First-principles data

Formula & Space group & System & Functional & Remark & Result & measured \\
\hline
In$_7$O$_{12}$Sn & R-3, #148 & - & DFT (PBEsol) & - & ρ$_{ph}$(300 K) along the most conductive axis 10.09 uOhm cm; maximum-to-minimum directional resistivity ratio 1.03; phonon contribution to the electrical resistivity at 77 K (Ziman formula) 0.30 uOhm cm; phonon-limited (1/ρ)(dρ/dT) at T = 300 K 0.535 % per K; Drude relaxation time at 300 K 57.1 fs; Drude plasma frequency ω$_p$ from PBEsol 2.89 eV & - \\
MoO3 & Amm2 & gap: G0W0 & the Bethe-Salpeter equation (on r2SCAN's bands) & - & E$_b$^BSE (lowest singlet exciton) 0.514 eV; energy separation from S$_1$ to the first bright excitonic state 0.000 meV; energy of the first non-dark singlet exciton relative to the lowest singlet 0.000 meV; total oscillator strength per unit volume of the lowest-energy bright exciton 2.02 per nm³; oscillator strength of the first bright exciton along its strongest polarization direction 6.1 per nm³; E(S$_1$) − E(T$_1$) 373.6 meV & - \\
Rh5Si3 & Pbam & - & DFT (PBEsol) & - & G-modulus 87 GPa; Young's modulus (Y) 231 GPa & - \\
NbTa$_3$Te$_8$ & P-3m1, #164 & - & r2SCAN+D4 & the magnetic order is undecided & net spin moment 0.02 μB/atom & - \\
GeHf$_2$O$_{12}$Ti$_3$ & P-1, #2 & - & HSE06, on the structure from r2SCAN & - & high-frequency dielectric constant (HSE06) 4.97 & - \\
N$_{16}$W$_4$Y$_7$Zr & P-1, #2 & - & r2SCAN meta-GGA & - & E$_f$ -1.47 eV atom⁻¹ & - \\
AcZn2 & Imma & - & r2SCAN meta-GGA & - & crystal density 8.15 g/cm3; energy relative to competing phases -24 meV per atom; cohesive energy 2.48 eV atom⁻¹; DOS at E$_F$ 0.89 per eV per atom & - \\
KNb$_3$O$_8$(010) surface & Cmcm, #63 & - & r2SCAN+rVV10 & - & valence band maximum below the vacuum level 5.97 eV & - \\
stibioclaudetite (AsO$_3$Sb) & - & - & r2SCAN+D4 & - & frequency of the softest optical mode at the Brillouin-zone center 36 cm^-1; top of the phonon spectrum at Γ with the LO–TO correction applied 814 cm^-1; smallest eigenvalue of the total (electronic + ionic) static dielectric tensor 7.12 & - \\
TiTe3 & P21/m & (101) surface & r2SCAN+rVV10 & - & vacuum work function 4.65 eV & - \\
As$_4$Ba$_2$CeTh & Imma, #74 & temperature: 300 & r2SCAN+rVV10 & - & κ$_L$ along c at 300 K (r2SCAN-BTE) 5.25 W/(m K) & - \\
Cs$_2$CuGeTe$_4$Tl & P2$_1$2$_1$2$_1$, #19 & - & r2SCAN meta-GGA & - & crystal density 5.45 g/cm3; energy relative to competing phases 32 meV per atom; cohesive energy 2.86 eV atom⁻¹ & - \\
rhombohedral MoS$_2$ & - & temperature: 300 & r2SCAN+D4 & - & lattice thermal conductivity along the most conductive direction at 300 K (BTE, r2SCAN) 101.35 W/(m K); lattice contribution to the thermal conductivity at 300 K (directional average, single isotope per element, r2SCAN + BTE) 80.73 W/(m K); fractional four-phonon contribution to the inverse lifetime of heat-carrying phonons at 300 K from Boltzmann transport theory at the r2SCAN level 2.1 %; phonon mean-free-path at a normalised accumulated thermal conductivity of 0.5 at 300 K (Peierls–Boltzmann equation, r²SCAN) 148.8 nm; r2SCAN phonon thermal conductivity in the a direction at 300 K from Boltzmann transport theory 101.35 W/(m K); lattice contribution to the thermal conductivity along b at 300 K (Boltzmann transport, r2SCAN meta-GGA) 101.35 W/(m K) & MoS2 (P63/mmc): thermal conductivity = 110 W/(m K) (in the basal plane, 295 K, time-resolved magneto-optic Kerr effect) \\
Al$_2$P$_2$PbS$_8$Te$_2$ & P1, #1 & - & r2SCAN+rVV10 & - & net spin moment 0.00 μB/atom & - \\
Al$_2$CaGe$_2$Zn$_2$ & P-3m1, #164 & - & DFT (PBEsol) & - & E$_f$ -0.26 eV atom⁻¹ & - \\
InIr$_3$S$_6$ & I4$_1$/amd, #141 & temperature: 300 & Boltzmann equation in r2SCAN+rVV10 & - & average lattice thermal conductivity at 300 K (r2SCAN+rVV10) 18.6 W/(m K); lattice thermal conductivity along the least conductive direction at 300 K (BTE, r2SCAN) 14.90 W/(m K); ratio of largest to smallest principal lattice thermal conductivity at 300 K from the phonon Boltzmann equation at the r²SCAN level 1.37; r2SCAN BTE mode-averaged phonon linewidth normalized by frequency at 300 K 0.40 %; ratio of coherence conductivity κ$_c$ to total lattice thermal conductivity κ$_L$ at 300 K (BTE with the r2SCAN functional) 2.00 % & - \\
CoFeNi$_2$ & P4$_2$/mmc, #131 & - & r2SCAN meta-GGA & - & largest site-resolved magnetic moment 3.04 μ_B; net magnetization 1.61 T; modulus of the electron spin polarization P(E$_F$) 51 %; energy by which FM order is favored over the best competing order 148 meV per magnetic atom & - \\
IrRhV$_2$ & Amm2, #38 & - & r2SCAN, from the Fermi surface & - & mean intraband plasma frequency 3.41 eV & - \\
Cd$_4$Te$_5$Zn & R3m, #160 & - & r2SCAN's bands fitted to HSE06's (with spin-orbit coupling) & - & band gap used in the calculation (HSE06 with spin-orbit coupling) 1.39 eV & - \\
IrPtSb$_3$(01-15) surface & R-3, #148 & - & r2SCAN meta-GGA & - & vacuum work function 4.75 eV & - \\
BiInSn(10-11) surface & P6$_3$/mmc, #194 & - & r2SCAN+rVV10 & - & E$_{surf}$ 0.52 J/m² & - \\
CaPb4Se5 & I4/mmm & temperature: 600, bands: hse06, carriers: holes, doping: 19 & strained cells' stresses (r2SCAN+rVV10) & - & P-wave modulus M as provided to AMSET 94 GPa & - \\
BeSiAs2 & Pmc21 & - & r2SCAN meta-GGA & - & V/N 18.9 Å3/atom & - \\
NaBa4Y3Al4O15 & P63mc & temperature: 300 & Boltzmann equation in PET-MAD, on a structure that the potential relaxed and DFT didn't & - & directionally averaged lattice contribution to the thermal conductivity at 300 K (MLFF + BTE) 1.98 W/(m K); κ$_L$ along the highest-κ$_L$ direction (BTE, MLIP, 300 K) 2.37 W/(m K); lowest directional lattice thermal conductivity at 300 K from the Boltzmann transport equation with a machine-learning interatomic potential 1.79 W/(m K); max-to-min anisotropy ratio of the phonon thermal conductivity at 300 K from BTE calculations with a machine-learned force field 1.33; average lattice thermal conductivity without isotope scattering at 300 K from the Boltzmann transport equation with a machine-learned interatomic potential 1.98 W/(m K); mean relative phonon linewidth at 300 K (BTE, machine-learning potential) 2.45 % & - \\